With DFT-LDA, we obtain for ordered Na0.75Li0.25S in P-3m1 a computed band gap of 1.2 eV.
Calculations on In1 O3 Sc1 in Cc with r2SCAN+rVV10 yield a computed band gap of 3.0 eV.
With GW (G0W0 from PBE), we obtain for Ca3 P1 Sb1 in Pmm2 (under biaxial strain of -0.75% in the (010) plane) a computed band gap of 1.0 eV.
With B3LYP, we obtain for LaNbO4 (lanthanum orthoniobate) in P-4m2 a computed band gap of 3.1 eV. When LaNbO4 (monoclinic fergusonite, C2/c) is measured, the band gap is 4.35 eV (powder, UV-vis diffuse reflectance).